Q: What does r²SCAN give for K4O4Si (#14)?
A: The Vzz(Si) is 0.61 ×10²¹ V/m² and the ηQ(Si) is 0.41.

Q: What does r2SCAN+rVV10 give for Ga2TeTh2 (#166)?
A: The Vzz(Th) is 1.89 ×10²¹ V/m², the ηQ(Th) is 0.00, the magnitude of CQ(Th) is 142 MHz, the Th NQR frequency ν_NQR (highest line) is 42.7 MHz, the Vzz(Ga) is -3.49 ×10²¹ V/m² and the ηQ(Ga) is 0.00.

Task: estimate the r²SCAN result for Ag4BaZn2 (#139).
Answer: Vzz(Zn) 0.38 ×10²¹ V/m², ηQ(Zn) 0.00, magnitude of CQ(Zn) 1.11 MHz and Zn NQR frequency ν_NQR (highest line) 0.332 MHz

Q: What does r²SCAN give for Au7Sn (C2/m)?
A: The Vzz(Sn) is 2.39 ×10²¹ V/m² and the ηQ(Sn) is 0.75.

Task: estimate the r²SCAN result for HfO6Sr4 (#167).
Answer: Vzz(Hf) -0.61 ×10²¹ V/m², ηQ(Hf) 0.00, magnitude of CQ(Hf) 49.4 MHz, Hf NQR frequency ν_NQR (highest line) 10.6 MHz, Vzz(O) 1.12 ×10²¹ V/m² and ηQ(O) 0.95

Q: What does r²SCAN give for KNd(CO3)2 (Pmn21)?
A: The Vzz(K) is -2.27 ×10²¹ V/m², the ηQ(K) is 0.62, the magnitude of CQ(K) is 3.31 MHz and the K NQR frequency ν_NQR (highest line) is 1.75 MHz.

Q: What does r2SCAN+U give for FeLiO4P (#63)?
A: The Vzz(Li) is -0.20 ×10²¹ V/m², the ηQ(Li) is 0.03, the magnitude of CQ(Li) is 0.198 MHz, the Li NQR frequency ν_NQR (highest line) is 0.099 MHz, the Vzz(Fe) is 15.7 ×10²¹ V/m² and the ηQ(Fe) is 0.53.
In experiments on FeLiO4P (Pnma), the field gradient asymmetry is 0.77 (for Fe, at 4.2 K, by Mössbauer spectroscopy, on a powder).

Task: estimate the r2SCAN+U result for Ca2CrNbO6 (#87).
Answer: Vzz(Ca) -3.74 ×10²¹ V/m², ηQ(Ca) 0.00, magnitude of CQ(Ca) 3.69 MHz, Ca NQR frequency ν_NQR (highest line) 0.791 MHz, Vzz(Cr) -0.196 ×10²¹ V/m² and ηQ(Cr) 0.00

Task: estimate the r2SCAN+rVV10 result for C5H3BrO2 (#14).
Answer: Vzz(Br) 80.5 ×10²¹ V/m², ηQ(Br) 0.09, magnitude of CQ(Br) 601 MHz and Br NQR frequency ν_NQR (highest line) 301 MHz

Q: What does r2SCAN+rVV10 give for Bi2Cl6F3Rb3 (#164)?
A: The Vzz(Bi) is -10.8 ×10²¹ V/m², the ηQ(Bi) is 0.00, the magnitude of CQ(Bi) is 110 MHz, the Bi NQR frequency ν_NQR (highest line) is 18.4 MHz, the Vzz(Cl) is 9.65 ×10²¹ V/m² and the ηQ(Cl) is 0.02.

Q: What does r2SCAN+rVV10 give for AgSnP2Se6 (C2)?
A: The Vzz(Ag) is -1.96 ×10²¹ V/m², the ηQ(Ag) is 0.69, the Vzz(Sn) is -1.10 ×10²¹ V/m², the ηQ(Sn) is 0.77, the Vzz(P) is -0.10 ×10²¹ V/m² and the ηQ(P) is 0.94.

Task: estimate the r²SCAN result for GePd3 (#71).
Answer: Vzz(Ge) -7.22 ×10²¹ V/m², ηQ(Ge) 0.63, magnitude of CQ(Ge) 34.2 MHz and Ge NQR frequency ν_NQR (highest line) 5.51 MHz

Q: What does r²SCAN give for AuCTaTi (#160)?
A: The Vzz(Ti) is 0.99 ×10²¹ V/m², the ηQ(Ti) is 0.00, the magnitude of CQ(Ti) is 5.92 MHz, the Ti NQR frequency ν_NQR (highest line) is 1.27 MHz, the Vzz(Ta) is 12.5 ×10²¹ V/m² and the ηQ(Ta) is 0.00.

Task: estimate the r²SCAN result for Fe4Hf5Ti (#123).
Answer: Vzz(Ti) 2.18 ×10²¹ V/m², ηQ(Ti) 0.65, magnitude of CQ(Ti) 13.0 MHz and Ti NQR frequency ν_NQR (highest line) 2.66 MHz

Q: What does r²SCAN give for LaCo4Si4 (I4/m)?
A: The Vzz(La) is 10.6 ×10²¹ V/m², the ηQ(La) is 0.13, the magnitude of CQ(La) is 53.0 MHz, the La NQR frequency ν_NQR (highest line) is 11.3 MHz, the Vzz(Co) is -5.17 ×10²¹ V/m² and the ηQ(Co) is 0.73.

Q: What does r2SCAN+U give for CuO6P2 (#15)?
A: The Vzz(Cu) is 26.9 ×10²¹ V/m², the ηQ(Cu) is 0.06, the magnitude of CQ(Cu) is 143 MHz, the Cu NQR frequency ν_NQR (highest line) is 71.5 MHz, the Vzz(P) is -7.44 ×10²¹ V/m² and the ηQ(P) is 0.34.

Task: estimate the r²SCAN result for SrRhAgAs (P4/nmm).
Answer: Vzz(Sr) -5.09 ×10²¹ V/m², ηQ(Sr) 0.00, magnitude of CQ(Sr) 37.5 MHz, Sr NQR frequency ν_NQR (highest line) 6.25 MHz, Vzz(Rh) -0.47 ×10²¹ V/m² and ηQ(Rh) 0.00

Task: estimate the r²SCAN result for As4MgSi2Zn (#82).
Answer: Vzz(Mg) 0.66 ×10²¹ V/m², ηQ(Mg) 0.00, magnitude of CQ(Mg) 3.15 MHz, Mg NQR frequency ν_NQR (highest line) 0.946 MHz, Vzz(Zn) 2.21 ×10²¹ V/m² and ηQ(Zn) 0.00

Task: estimate the r2SCAN+rVV10 result for AgSSe3Sn2 (#166).
Answer: Vzz(Ag) -5.05 ×10²¹ V/m², ηQ(Ag) 0.00, Vzz(Se) -3.17 ×10²¹ V/m², ηQ(Se) 0.01, Vzz(S) -1.26 ×10²¹ V/m² and ηQ(S) 0.00

Task: estimate the r²SCAN result for Al2CaGaZn (#107).
Answer: Vzz(Ca) 1.01 ×10²¹ V/m², ηQ(Ca) 0.00, magnitude of CQ(Ca) 0.995 MHz, Ca NQR frequency ν_NQR (highest line) 0.213 MHz, Vzz(Zn) -2.52 ×10²¹ V/m² and ηQ(Zn) 0.00

Q: What does r²SCAN give for Ni4Sn2Y3 (#12)?
A: The Vzz(Sn) is 9.10 ×10²¹ V/m² and the ηQ(Sn) is 0.32.

Task: estimate the r2SCAN+U+rVV10 result for RbTlCoBr4 (P21/m).
Answer: Vzz(Rb) -3.00 ×10²¹ V/m², ηQ(Rb) 0.32, magnitude of CQ(Rb) 9.70 MHz, Rb NQR frequency ν_NQR (highest line) 4.93 MHz, Vzz(Tl) -2.61 ×10²¹ V/m² and ηQ(Tl) 0.08

Task: estimate the r2SCAN+rVV10 result for La5Se8Sr (#82).
Answer: Vzz(Sr) 2.96 ×10²¹ V/m², ηQ(Sr) 0.00, magnitude of CQ(Sr) 21.9 MHz and Sr NQR frequency ν_NQR (highest line) 3.64 MHz

Q: What does r²SCAN give for Ba3Ga2Sn4 (#12)?
A: The Vzz(Ga) is 1.94 ×10²¹ V/m², the ηQ(Ga) is 0.14, the magnitude of CQ(Ga) is 8.00 MHz and the Ga NQR frequency ν_NQR (highest line) is 4.01 MHz.